Simulation summary

Within r²SCAN, As3 Ga4 In3 P4 (R3m, no. 160) is found to have a cell volume per atom of 24 Å³/atom. LaScPt2Zn (I-4m2) (+1.5% biaxial strain in the (001) plane) was studied in PET-OMAD-S (machine-learned potential), where its cell volume per atom equals 21 Å³/atom. Within vdW-DF3-opt2, Zn2HfO4 (Fd-3m) is found to have a cell volume per atom of 12 Å³/atom. Within r2SCAN+rVV10, Al3 Co5 (Im-3m, no. 229) is found to have a cell volume per atom of 11 Å³/atom. CdI2-type SiS2 (+1.5% biaxial strain in the (0001) plane) was studied in BEEF-vdW, where its cell volume per atom equals 20 Å³/atom. In the lab, unstrained SiS2 (I-42d) shows a volume of 21.34 Å³/atom (diffraction). Within MACE-MPA-0 (machine-learned potential), Al1 Ir1 Li2 O4 (P2/m, no. 10) (+2% biaxial strain in the (100) plane) is found to have a cell volume per atom of 9 Å³/atom. ordered Cd0.25Zn0.75S0.75Se0.25 (R3m, no. 160) was studied in SevenNet-l3i5 (machine-learned potential), where its cell volume per atom equals 23 Å³/atom. Within DFT-LDA, Au1 Si1 Y1 (P63mc, no. 186) (remark: doubtful: it relaxed to a cell whose proportions differ from the given one's by over 8%) is found to have a cell volume per atom of 19 Å³/atom. As measured, Au1 Si1 Y1 (P63mc) has a volume of 20.03 Å³/atom (diffraction).